Simulation summary

In the lab, unstrained Cu2ZnSnS4 (I-42m) shows a thermal conductivity of 3 W/(m K) (300 K, measured total conductivity of a poor electrical conductor). When Cu2ZnSnS4 (I-42m) (-1.5% uniaxial strain along [100]) is calculated with r²SCAN, the lowest optical-branch frequency at the BZ center (negative for an imaginary mode) is 74.34 1/cm, the isotropic average of the lattice thermal conductivity tensor at 300 K is 9.839 W m⁻¹ K⁻¹, the basal-plane (⊥ c) lattice thermal conductivity at T = 300 K is 10.18 W m⁻¹ K⁻¹, the phonon thermal conductivity along the c-axis at 300 K is 9.165 W m⁻¹ K⁻¹ and the average κ_L at 300 K (isotopically pure) is 9.966 W m⁻¹ K⁻¹. When Pb3CdSe3Te (R3m) is calculated with optB88-vdW, the lowest optical-branch frequency at the BZ center (negative for an imaginary mode) is 22.16 1/cm. When Fr2LuAgBr6 (Fm-3m) (+0.75% uniaxial strain along [110]) is calculated with r²SCAN+D3(BJ)-ATM, the lowest optical-branch frequency at the BZ center (negative for an imaginary mode) is 23.39 1/cm, the average ε_∞ is 3.471 and the n_∞ (orientational average) is 1.863. When BaMg3La2 (P4/mmm) is calculated with HISS, the lowest optical-branch frequency at the BZ center (negative for an imaginary mode) is 56.92 1/cm. When Au7Co (Fm-3m) is calculated with HSE06 (remark: not the ground state), the lowest optical-branch frequency at the BZ center (negative for an imaginary mode) is 46.65 1/cm. When Ta2Ti3Mn (R-3m) is calculated with SevenNet-l3i5 (machine-learned potential), the lowest optical-branch frequency at the BZ center (negative for an imaginary mode) is 94.54 1/cm. When In2GaAlAs3P (Cm) (+1% biaxial strain in the (001) plane) is calculated with r²SCAN, the lowest optical-branch frequency at the BZ center (negative for an imaginary mode) is 54.86 1/cm. When AuAgPb4 (P4/mmm) is calculated with HSE06, the lowest optical-branch frequency at the BZ center (negative for an imaginary mode) is 26.87 1/cm. We ran MACE-MPA-0 (machine-learned potential) on Mg2Zn2Se3Te (C2) and found that its lowest optical-branch frequency at the BZ center (negative for an imaginary mode) is 64.93 1/cm. We ran vdW-DF-cx on NbRh (P4/mmm) (+2.4% shear strain between [100] and [001]) and found that its lowest optical-branch frequency at the BZ center (negative for an imaginary mode) is 152.2 1/cm. When ZrTiMoPd (F-43m) is calculated with PET-MAD-S 1.6 (machine-learned potential), the lowest optical-branch frequency at the BZ center (negative for an imaginary mode) is 164.4 1/cm. When CsZn2GaSe4 (I222) is calculated with LDA, the lowest optical-branch frequency at the BZ center (negative for an imaginary mode) is -55.01 1/cm.